Computed values

Calculations on Mg3TeO6 (R-3) with r2SCAN yield a cell volume per atom of 11.0 Å³ per atom.
Calculations on Y10AuP5S4 (P4/mmm) with r2SCAN yield a heat of formation of -1.95 eV atom⁻¹.
Calculations on BiSbTe₃ (#11) with r²SCAN+rVV10 yield a density of 6.96 g/cc, an energy relative to the most stable decomposition products of -1 meV/atom and a cohesive energy of 2.77 eV atom⁻¹.
Calculations on Ti5Be2B8 (Amm2) (temperature: 300) with PET-OMAD, anharmonic (SCPH), on a structure that the potential relaxed and DFT didn't yield a static frequency of the softest supercell mode at room temperature from SCPH with an MLIP of 146 1/cm, a static-limit frequency of the lowest-lying mode that doubles the unit cell, from SCPH at room temperature with a machine-learned force field of 146 1/cm, a degree of anharmonicity at room temperature with zero-point vibrations included (SCPH, ML potential) of 0.16, a vibrational free energy at room temperature from SCPH with a machine-learned potential of 86.8 meV/atom, a SCPH stabilisation temperature with a machine-learned force field of 0.0 K and a σ^A (300 K, SCPH, MLIP, no zero-point motion) of 0.12.
Calculations on AlLiS₄Si (#82) with r²SCAN+rVV10 yield a shear elastic modulus of 20 GPa and a Young's modulus of 51 GPa.
Calculations on trifluorosulfonium tetrafluoroborate (#186) with HSE06+D3 yield a theoretical bandgap energy of 7.92 eV.
Calculations on BaF₁₂Ni₄ (#204) with r2SCAN yield a max. atomic moment of 1.38 Bohr magnetons, a J_s of 0.31 T, an abs(P(E_F)) of 100 % and a ferromagnetic stabilization energy relative to the lowest competing magnetic order of 39 meV per magnetic atom.
With r2SCAN, we obtain for ordered In₁.₅Al₀.₅O₃ (#148) a cell volume per atom of 11.8 Å³ per atom.
Calculations on Pt3Ga3Si4 (Im-3m) with r2SCAN yield a cell volume per atom of 15.9 Å³ per atom.
With r²SCAN+rVV10, we obtain for tantalum diarsenide (#12) a cell volume per atom of 17.9 Å³ per atom.
With r²SCAN+rVV10, we obtain for Ba₂CuGa₃ (#187) (remark: the magnetic order is undecided) a max. atomic moment of 0.05 Bohr magnetons, a J_s of 0.02 T and an abs(P(E_F)) of 14 %.
With AMSET without the carriers' screening of phonons (r²SCAN's bands fitted to HSE06's, with spin-orbit coupling), we obtain for AuCu₂TaTe₄ (#111) (temperature: 600, bands: hse06, carriers: electrons, doping: 19) an n-type Seebeck coefficient S (10¹⁹ cm⁻³, 600 K, AMSET) of -417 uV/K, an AMSET power factor at 600 K and optimal electron doping of 16.3 μW/(cm K²), an AMSET power factor at 600 K and optimal electron doping along the most favourable axis of 21.9 μW/(cm K²), a best-to-worst-axis S²σ ratio at 600 K from AMSET, at the electron concentration that maximizes the best-axis S²σ of 4.0 and a peak n-type ZT at 600 K with an assumed lattice thermal conductivity of 0.69.
With HSE06, we obtain for tin monoselenide (#186) a theoretical minimum vertical gap between the valence and conduction bands of 2.60 eV, a density of 4.11 g/cc and an energy relative to the most stable decomposition products of 94 meV/atom. When SnSe (Pnma) is measured, the density is 6.18 g/cm³ (theoretical (fully dense) density). When SnSe (orthorhombic, Pnma) is measured, the smallest direct gap is 1.2 eV (300 K).
With r2SCAN, we obtain for MgN₆Zr₄ (#12) (temperature: 300) a lattice contribution to the c-axis thermal conductivity at room temperature from Boltzmann transport theory at the r2SCAN level of 5.29 W/mK.
Calculations on a (021)-oriented surface of N₄WY₂ (#62) with r2SCAN yield a surface energy σ of 1.66 J m⁻².
Calculations on OSc₆Sn₂ (#164) with r2SCAN yield a cell volume per atom of 19.9 Å³ per atom.
With r2SCAN, we obtain for AgIn2AlTe4 (P3m1) a cell volume per atom of 33.9 Å³ per atom.
Calculations on BaHfSe3 (Pbca) with r2SCAN yield a net spin moment of 0.00 Bohr magnetons per atom.
Calculations on Ag₂BeO₄Si (#82) with HSE06 (remark: or more) yield a min[E_CB2(k) − E_CB1(k)] for k near the CBM (HSE06) of 3 eV.
Calculations on GaSi2Se (P-3m1) with r²SCAN+rVV10 yield a shear elastic modulus of 29 GPa and a Young's modulus of 73 GPa.
With r2SCAN, we obtain for AlV₃Zr₂ (#194) a max. atomic moment of 1.45 Bohr magnetons, a J_s of 0.10 T, an abs(P(E_F)) of 7 % and a ferromagnetic stabilization energy relative to the lowest competing magnetic order of -7 meV per magnetic atom.
Calculations on orthorhombic magnesium silicon nitride with fully quasi-harmonic phonons in HSE06 (with r²SCAN's k-mesh correction) yield a directionally averaged coefficient of linear thermal expansion at room temperature from HSE06 within the full quasiharmonic approximation of 3.9 ppm/°C. Experiment gives it a linear thermal expansion coefficient of 3.82 10⁻⁶/K (polycrystal, 300 K).
With r²SCAN, from the optical spectrum, we obtain for C₁₇H₅₀Br (#1) a plasma frequency ω_p of the free electrons of 1.12 eV.
Calculations on BGa₃N₄ (#8) with HSE06 yield a theoretical minimum vertical gap between the valence and conduction bands of 3.67 eV, a theoretical band gap including spin-orbit coupling of 3.67 eV, a density of 5.79 g/cc and an energy relative to the most stable decomposition products of 281 meV/atom.